Calculated properties

Formula, Space group, System, Method, Remark, Result, experiment
NbW3C4, Pm-3m, -, PET-MAD-S 1.6 (machine-learned potential), -, shear modulus (VRH average) 126.3 GPa; Young's modulus (Voigt–Reuss–Hill average) 334.9 GPa; maximum zone-centre vibrational frequency of the computational cell 550.2 cm-1, -
(110)-oriented Pb5S2Se3 surface, C2/m, 4.1-Å-thick slab, GGA-PBE, -, IP 4.6 eV, -
(001)-oriented epsilon-CoSi surface, -, 8.8-Å-thick slab, GGA-PBEsol, -, WF 4.6 eV, CoSi (P213): work function 4.87 eV (polycrystal)
rock-salt TiN, Fm-3m, "O substituting for N, 1 in 16", MACE-MPA-0 (machine-learned potential), -, substitution energy E_sub -1.7 eV, -
ScGaO3, C2/m, -, MACE-MPA-0+D3(BJ) (machine-learned potential), -, bulk modulus K 154 GPa, -
(11-20)-oriented Al2O3 surface, R3m, 6.0-Å-thick slab, r²SCAN, -, calculated smallest direct gap 4.848 eV, "bulk Al2O3 (α, R-3c): band gap 8.8 eV (300 K)"
Nb3CP2, R32, "neutral interstitial O atom, 24-atom supercell, elemental reference states", MACE-MPA-0 (machine-learned potential), -, E_f -0.4 eV, -
GaS, R-3m, +2.4% biaxial strain in the (0001) plane, DFT-LDA, -, calculated maximum gap around the Fermi energy 0.508 eV; calculated energy gap between occupied and unoccupied states 0.508 eV, "GaS (3-layer polytype, R-3m): band gap 2.55 eV (film, room-temperature photoluminescence)"
(11-20)-oriented GaAlNP surface, P3m1, 10.6-Å-thick slab, HSE, -, calculated band gap 1.2 eV, -
ZnInAlO4, R3m, "neutral Zn vacancy, 49-atom cell", r²SCAN, -, net spin magnetization integrated over the cell 2 μ_B; maximum site-projected spin moment 0.333 μ_B, -
(100)-oriented ZrCuSi2 surface, P4/nmm, 7.3-Å-thick slab, GGA-PBEsol, -, WF 4.4 eV, -
(010)-oriented Ta2WMo3 surface, Amm2, 4.6-Å-thick slab, r²SCAN, doubtful: it includes the strain energy of another functional's geometry, surface energy per unit area 2.9 J/m², -
BP, P63/mmc, "2D slab, 2 ML", HSE, "doubtful: the k-points may have missed a band edge, or a crossing of bands", IP 5.5 eV, -
alpha-Ge, -, "P at a substitutional site, 1 of 54 replaced", revPBE, doubtful: it includes the strain energy of another functional's geometry, substitution energy E_sub 0.1 eV, -
MgGeO3 ilmenite, -, -, GGA-PBE, -, calculated smallest direct gap 3.810 eV, "MgGeO3 (Pbca): optical gap 5.68 eV (polycrystal, 295 K, diffuse reflectance)"
MoRe3S4Te4, R3m, "neutral S-on-Re antisite, 48-atom cell, from the pure elements", PET-OMAD-S (machine-learned potential), -, E_f 2.7 eV, -